First-principles data

r2SCAN run on fcc Ni, -2.25% uniaxial deformation along [110] finished: density of states N(E) averaged over approximately EF ± 0.2 eV = 1.267 states/eV per atom, average Fermi velocity = 3.465 10⁵ m/s, spin polarization near EF = -77.30 %, largest single-site spin moment (m_max) = 0.715 Bohr magnetons; vs experimental value: unstrained Ni (Fm-3m): ordered moment 0.62 μB (for Ni, neutron scattering)
PBEsol run on SrZrTe6, isolated sheet, isotropic in-plane strain of +1.2% finished: density of states N(E) averaged over approximately EF ± 0.2 eV = 0.413 states/eV per atom, strain energy per atom = 3.885 meV atom⁻¹, mean in-plane stress (σxx + σyy)/2 (negative in compression) = 2.180 N/m
WC run on Hg (P6/mmm, hexagonal), +1.6% strain along the [0001] axis, no transverse cell relaxation (remark: doubtful) finished: density of states N(E) averaged over approximately EF ± 0.2 eV = 0.184 states/eV per atom
PBEsol run on SnSi3 (Imm2, orthorhombic), cell parameters taken from GeSi3 (remark: doubtful) finished: density of states N(E) averaged over approximately EF ± 0.2 eV = 0.059 states/eV per atom
r2SCAN run on SrCaHfRuO6 (F-43m, cubic) finished: density of states N(E) averaged over approximately EF ± 0.2 eV = 0.256 states/eV per atom, spin polarization near EF = -100 %, largest single-site spin moment (m_max) = 1.486 Bohr magnetons
PBEsol run on CoCu3Al5 (P2/m), at 2 GPa finished: density of states N(E) averaged over approximately EF ± 0.2 eV = 0.437 states/eV per atom, spin polarization near EF = -10.66 %
PBEsol run on MoCoSi (F-43m, cubic) finished: density of states N(E) averaged over approximately EF ± 0.2 eV = 1.349 states/eV per atom, average Fermi velocity = 1.867 10⁵ m/s, spin polarization near EF = 32.12 %, Voigt–Reuss–Hill shear modulus = 89.30 GPa, Hill Young's modulus EH = 236.3 GPa, C11 = 341.3 GPa
r2SCAN run on Nb2C (P-3m1), on the lattice of Sc2C finished: density of states N(E) averaged over approximately EF ± 0.2 eV = 0.799 states/eV per atom, average Fermi velocity = 2.319 10⁵ m/s